Benchmark for CeRuSiH (P4/nmm)

Lattice constant c: measured: 7.512 Å | calculated: DFT-PBEsol 7.031 Å
Lattice constant a: measured: 4.18 Å | calculated: DFT-PBEsol 4.128 Å
Band gap: measured: 0 eV (a metal, no gap) | calculated: PBEsol+SOC 0.00 eV; DFT-HSE06 0.00 eV; DFT-PBEsol 0.00 eV; DFT-r2SCAN 0.00 eV